Computed values

| Formula | Space group | Case | experimental value | Method | Remark | Result |
|---|---|---|---|---|---|---|
| Pb3Hf2SnO9 | P3m1 | - | - | r²SCAN | doubtful: it includes the strain energy of another functional's geometry | formation energy -2.49 eV/atom |
| CaLaAlO4 | I4mm | - | - | PBE0@PBE | - | calculated E_g (direct) 6.081 eV |
| stishovite (silica) | - | - | optical gap 8.75 eV (single crystal, 290 K, optical absorption threshold) | PBE0@PBE | - | calculated E_g (direct) 8.588 eV |
| HfTi3O8 | P-4m2 | - | - | SevenNet-0+D3(BJ) (machine-learned potential) | - | atomic volume 12.2 Å^3/atom |
| BaSn3O4 | - | two-dimensional crystal, lattice fixed to that of PbSn3O4 | - | SCAN | doubtful | ionization potential 3.09 eV |
| MnFe2Co3 | Pmmm | - | - | r²SCAN | - | N(E) within ~0.2 eV of E_F 0.904 states/eV per atom; spin polarization around the Fermi energy -49.62 %; maximum spin magnetic moment on a single atom 2.972 μB |
| InAs (indium arsenide) | - | -1.5% uniaxial strain parallel to [111] | - | LDA | - | strain energy 1.837 meV per atom; longitudinal stress in uniaxial tension (+) or compression (−) -1.368 GPa |
| TlGaSe2 (thallium gallium diselenide) | - | two-dimensional crystal | - | PBEsol+D3(BJ) | doubtful | E_vac − E_CBM 4.51 eV |
| AgTlSe2 | I41/amd | - | AgTlSe2 (P-31m): volume 28.01 Å³/atom (diffraction) | PET-OMat-S (machine-learned potential) | - | atomic volume 24.1 Å^3/atom |
| SnSi4C5 | R3m | ε_biax = +1.5% in the (10-10) plane | - | PET-MAD-S 1.6 (machine-learned potential) | - | strain energy 7.458 meV per atom; mean in-plane stress σ_∥ (positive = tensile) 6.793 GPa |
| LaEuO3 | P3m1 | - | - | MACE-MPA-0 (machine-learned potential) | - | bulk modulus K 102 GPa |
| Mo2S3Se | C2/m | ε_biax = +1.6% in the (100) plane | - | PET-MAD-S 1.6+D3(BJ) (machine-learned potential) | - | atomic volume 19.1 Å^3/atom |
| L12 FeNi3 | Pm-3m | ε_biax = +1% in the (001) plane | unstrained FeNi3 (Pm-3m): volume 11.14 Å³/atom (diffraction) | CHGNet 0.3.0 (machine-learned potential) | - | atomic volume 11.0 Å^3/atom |
| RuIrCo | P3m1 | +2% uniaxial deformation along [11-20], cell otherwise fixed | - | PBEsol | - | net spin moment 0.00 μ_B/atom |
| CoCrS2Br2 | - | two-dimensional crystal, both in-plane lattice constants changed by +1% | - | PBEsol | doubtful | N(E) within ~0.2 eV of E_F 0.236 states/eV per atom; spin polarization around the Fermi energy 23.56 % |
| Li7Sn2 | Cmmm | +1% uniaxial strain parallel to [010] | unstrained Li7Sn2 (Cmmm): volume 17.84 Å³/atom (diffraction) | r²SCAN | - | atomic volume 17.7 Å^3/atom |
| Sc2YAlO6 | P-6m2 | - | - | SevenNet-0 (machine-learned potential) | - | lowest Γ-point phonon frequency excluding acoustic modes (imaginary reported as negative) -157.3 cm-1 |
| WMoO6 | C2/m | - | - | PBEsol | doubtful: the gap is so narrow that the bands may be inverted | harmonic mean of the directional hole effective masses 1.819 mₑ |
| MoPt2Si3 | Pmc21 | - | - | rev-vdW-DF2 | - | N(E) within ~0.4 eV of E_F 0.221 states/eV per atom |
| CuBiNH | R3m | - | - | rev-vdW-DF2 | - | a-axis lattice constant 3.239 angstrom; length of lattice vector c 18.24 angstrom; crystallographic density D_x 8.642 g/cm^3; average nearest-neighbor distance 2.109 angstrom |
| EuAgBi | P63/mmc | +2% biaxial strain in the (0001) plane | - | PBEsol | doubtful | N(E) within ~0.2 eV of E_F 0.815 states/eV per atom; spin polarization around the Fermi energy 84.59 % |
| SnSi3O8 | P3 | - | - | TPSS | doubtful: it includes the strain energy of another functional's geometry | formation energy -2.50 eV/atom |
| Cd4SSe2Te | Pm | ε_biax = +0.75% in the (010) plane | - | Stillinger-Weber (force field) | - | atomic volume 28.7 Å^3/atom |
| InGaSb2 | Pmmn | - | - | PBEsol | - | a-axis lattice constant 4.260 angstrom; unit-cell edge length b 5.781 angstrom; length of lattice vector c 9.713 angstrom; crystallographic density D_x 5.942 g/cm^3; average nearest-neighbor distance 2.727 angstrom; minimum first-shell coordination distance d_min of In 2.933 angstrom |
| Ge2Sn | I-4m2 | - | - | vdW-DF-cx | - | N(E) within ~0.2 eV of E_F 0.068 states/eV per atom |
| Hf3ZrO8 | P-42m | +1% biaxial strain in the (001) plane | - | PBEsol | - | strain energy 3.738 meV per atom; mean in-plane stress σ_∥ (positive = tensile) 5.831 GPa |
| In3PSb2 | P3m1 | - | - | PET-MAD-S 1.6 (machine-learned potential) | - | G_Hill 22.15 GPa; Young's modulus (Voigt–Reuss–Hill average) 57.61 GPa; elastic stiffness c11 80.15 GPa; elastic stiffness c12 31.66 GPa; elastic stiffness c13 29.64 GPa; elastic stiffness c33 91.17 GPa |
| TiNbCrN3 | P3m1 | - | - | revTPSS | - | calculated E_gap 0.00 eV |
| Ti8CN7 | Cmmm | ε_biax = +1% in the (001) plane | - | r²SCAN | - | atomic volume 9.8 Å^3/atom |
| CdHgS2 | P-4m2 | - | - | BLYP | doubtful: the gap is so narrow that the bands may be crossed or inverted | calculated E_gap 0.14 eV |
| Fe2PtNi5 | P4/mmm | +1% uniaxial strain parallel to [001] | - | LDA | - | net spin moment 1.15 μ_B/atom |
| zinc-blende copper(I) chloride | - | -1% uniaxial strain parallel to [001] | unstrained CuCl (F-43m): band gap 3.4 eV (0 K) | PBE+D4 | - | calculated E_g (direct) 0.524 eV |